Simulation summary

| crystal | space group | system | observed | method | remark | result |
|---|---|---|---|---|---|---|
| CaAlSiN3 | P21 | neutral O interstitial, 36-atom cell, from the pure elements | - | r²SCAN | - | E_f -0.3 eV |
| Sn4GeSe10 | #12 | atomically thin sheet, 2 layers | - | HSE03 | - | calculated direct band gap 0.960 eV |
| MgIrRhAl | F-43m | neutral Al-on-Rh antisite, 32-atom cell | - | r²SCAN | - | average displacement of first-nearest-neighbor atoms away from the defect site 0.083 Å; displacement d_max of the most displaced host atom 0.096 Å |
| zircon ScVO4 | - | Au-on-Sc substitution, 1 in 6 | undoped ScVO4 (I41/amd): optical gap = 3.49 eV (77 K, lowest band of the luminescence excitation spectrum) | HSE | - | calculated maximum gap around the Fermi energy 2.460 eV; calculated highest occupied to lowest unoccupied eigenvalue gap 2.460 eV |
| Pt5SSe8Te | P3m1 | neutral Pt vacancy (site 5 of 5), 45-atom cell, from the pure elements | - | rev-vdW-DF2 | doubtful: it includes the strain energy of another functional's geometry | E_f 1.7 eV |
| Hf4Ru3Ir | I4/mmm | (100) surface, 9.1 Å film | - | HISS | - | work function φ 4.5 eV |
| ScZrRh6 | P4/mmm | neutral Sc vacancy, 32-atom cell, from the pure elements | - | r²SCAN | - | E_f 4.7 eV |
| Th2S2SeH2 | - | As substituting for Se in a sheet, 1 in 4 | - | r2SCAN+D4 | - | ionization potential 7.1 eV |
| Au2Al | #141 | (001) face, 17.1 Å film | - | r²SCAN | - | average distance from each atom to its closest neighbor 2.663 Å; slab thickness between the outermost nuclei 14.64 Å; shortest interatomic contact 2.648 Å |
| Ba2Mg4In3Ga | P-4m2 | neutral B interstitial, 30-atom cell, from the pure elements | - | GGA-PBEsol | doubtful: it relaxed to a cell whose proportions differ from the given one's by over 8% | E_f 1.5 eV |
| Mg2CdTeO6 | #146 | neutral vacant Cd site, 40-atom cell, from the pure elements | - | PET-OMat-S (machine-learned potential) | - | E_f 4.9 eV |
| Cd2Zn3O5 | #166 | Mg-on-Zn substitution (site 1 of 2), 1 in 12 | - | GGA-PBEsol | - | substitution energy -2.8 eV |
| Ge3Si7C2 | #156 | neutral C interstitial, 36-atom cell | - | GFN1-xTB (tight binding) | doubtful: the cells may differ in a second way, such as a distortion that only some of them made, so their differences needn't come from the stated change | average DOS within approximately ±0.4 eV of the Fermi level 0.191 states/eV per atom |
| Sr2RuH6 | #225 | (110) face, 10.6 Å film | - | HISS+SOC | doubtful: it includes the strain energy of another functional's geometry | surface energy σ 0.8 J/m2 |
| hexagonal MgB2 | - | Zr-on-Mg substitution, 12.5% Zr | - | LDA | - | average DOS within approximately ±0.4 eV of the Fermi level 0.212 states/eV per atom |
| MgRh2Si | #225 | (110) face, 4.2 Å film | - | LDA | doubtful | average DOS within approximately ±0.2 eV of the Fermi level 0.486 states/eV per atom |
| CaPtGe | #14 | (001) face, 13.9 Å film | - | optB86b-vdW | - | average DOS within approximately ±0.2 eV of the Fermi level 0.521 states/eV per atom |
| Pd4Cu3Ga2 | - | (10-10) film, about 7 Å thick (on the ordered crystal's own axes), with Zn for the outermost Cu | - | HSE | - | work function φ 4.4 eV |
| Mg5Bi | R32 | (10-10) surface, 8.0 Å film | - | r²SCAN | - | average distance from each atom to its closest neighbor 3.044 Å; slab thickness between the outermost nuclei 6.586 Å; shortest interatomic contact 2.976 Å |
| Ga3Al3As2Sb4 | #25 | C-on-As substitution, 1 in 8 | - | HSE | doubtful: it includes the strain energy of another functional's geometry | substitution energy 3.0 eV |
| YPt2Zn | #123 | neutral vacant Y site, 32-atom cell | - | MS1 | - | average DOS within approximately ±0.4 eV of the Fermi level 0.304 states/eV per atom |
| YbCeSe3 | #63 | - | a = 4.023, b = 13.065, c = 9.885 Å (diffraction, on the paper's own axes) | GGA-PBEsol | - | a 3.978 Å; b-axis length 13.15 Å; unit-cell edge length c 9.613 Å; calculated density 7.263 g/cm³; average distance from each atom to its closest neighbor 2.796 Å; shortest interatomic contact 2.723 Å |
| AgInSe2 | Pna21 | (010) surface, 17.1 Å film | - | TASK | - | ionization potential 5.7 eV |
| ScBiS2 | #15 | (010) face, 9.1 Å film | - | HSE | - | work function φ 4.4 eV |